Computed values

* GeSiO4 (Cmmm), (100) surface, 12.1 Å film: SCAN EA 4.9 eV
* RhPtO4 (P3m1), N substituting for O (site 2 of 4), 1 in 16: PBE+D3(BJ) lattice parameter along the a axis 3.109 Å, lattice constant c 8.530 Å, average distance from the impurity site to the 3 nearest atoms 1.968 Å, relative change in mean atomic volume 0.049 %
* Ag1 Au1 (R3̄m): PBE+rVV10L (remark: doubtful: it includes the strain energy of another functional's geometry) E_form 0.0 eV atom⁻¹; vs expt.: Ag0.5Au0.5 (alloy, Fm-3m): formation enthalpy -0.95 kcal/mol, or -0.0412 eV/atom (solid solution)
* TaNbAsP (Imm2), (010) surface, 5.1 Å film: PET-OMat-S (machine-learned potential) surface energy σ 2.4 J/m^2
* wurtzite ZnSe (P63mc), (10-10) surface, 13.8 Å film: HSE06@PBE EA 3.7 eV; vs expt.: ZnSe (F-43m): electron affinity 4.09 eV (approximate value)
* tungsten diarsenide (C2/m), (100) surface, d_slab = 16.0 Å: DFT-PBEsol (remark: doubtful: it includes the strain energy of another functional's geometry) surface energy σ 1.4 J/m^2
* C2 Nb1 Ti1 (P4/mmm), (110) surface, d_slab = 6.6 Å: DFT-PBEsol electronic DOS in a window of about ±0.2 eV centered on the Fermi energy 0.259 states/eV per atom
* Pd1 Pt1 W1 (Imm2), (100) surface, d_slab = 6.9 Å: DFT-PBEsol surface energy σ 2.9 J/m^2
* BiSbSeTe2 (P2/m), sheet, 2 layers: r2SCAN+D3(BJ) ionization energy 5.1 eV
* ordered CuIn₀.₅Al₀.₅O₂ (R3̄m), neutral Al-on-In antisite (Al_In), 32 atoms/cell: DFT-PBEsol average nearest-neighbor outward relaxation at the defect site -0.193 Å, displacement d_max of the most displaced host atom 0.194 Å
* In5 N2 P3 (Imm2): DFT-PBEsol E_form 0.0 eV atom⁻¹
* tantalum disulfide (R3̄m), ultrathin sheet, 1 ML: DFT-PBE electronic DOS in a window of about ±0.2 eV centered on the Fermi energy 0.477 states/eV per atom
* ordered W₀.₂₅Mo₀.₇₅Te₀.₇₅S₀.₅Se₀.₇₅ (Pm): LAK (remark: doubtful) directional harmonic mean hole mass ⟨1/mh*⟩⁻¹ 1.134 m0
* L12 Fe₃Pd, (111) surface, d_slab = 4.3 Å: DFT-PBE electron spin polarization in an energy window around EF -76.04 %
* hexagonal lithium iodate, neutral F interstitial (Fᵢ), vs. pure elements, 30 atoms/cell: MS2 (remark: doubtful: it includes the strain energy of another functional's geometry) formation energy 0.2 eV
* ordered In₀.₂₅Ga₀.₇₅Te₀.₅Se₀.₅ (P3m1), neutral Se vacancy (V_Se) (site 2 of 2), 32 atoms/cell: HSE06@PBE (remark: doubtful: the cell, or its vacuum, may be too small for this result) calculated largest eigenvalue gap in the neighborhood of the Fermi level 0.778 eV, calculated gap between the highest occupied and lowest unoccupied levels 0.778 eV
* iron disilicide (Fm3̄m), (111) surface, d_slab = 15.6 Å: RPBE WF 4.8 eV; vs expt.: FeSi2 (Cmce): work function 4.7 eV (film, ultraviolet photoelectron spectroscopy)
* L10 NiZn (P4/mmm): DFT-PBE E_form -0.3 eV atom⁻¹
* Pt1 Ru3 (Imm2), neutral Ru-on-Pt antisite (Ru_Pt), 36-atom simulation cell, Ru-rich chemical potentials: DFT-r2SCAN formation energy -0.2 eV
* ordered Ga₀.₅Al₀.₅N (Pmn2₁), Fe replacing Ga (Fe_Ga), substitution level 1/8: DFT-PBEsol total magnetic moment per cell 5 μ_B, largest atomic spin magnetic moment 3.716 μ_B
* As3 Ga3 In2 N2 (C2): DFT-r2SCAN E_form -0.3 eV atom⁻¹
* ZrTiSi2 (Pmn21), neutral Zr vacancy, 32-atom cell: DFT-PBE average nearest-neighbor outward relaxation at the defect site -0.078 Å, displacement d_max of the most displaced host atom 0.122 Å
* bismuth selenide (Pnma), Cr replacing Bi (Cr_Bi) (site 1 of 2), Cr doping level: 6.25%: DFT (LDA) total magnetic moment per cell 3 μ_B, largest atomic spin magnetic moment 2.982 μ_B
* ordered LiCl₀.₇₅Br₀.₂₅ (Cmmm), neutral Br vacancy (V_Br), vs. pure elements, 32 atoms/cell: PET-OMat-S (machine-learned potential) formation energy 3.9 eV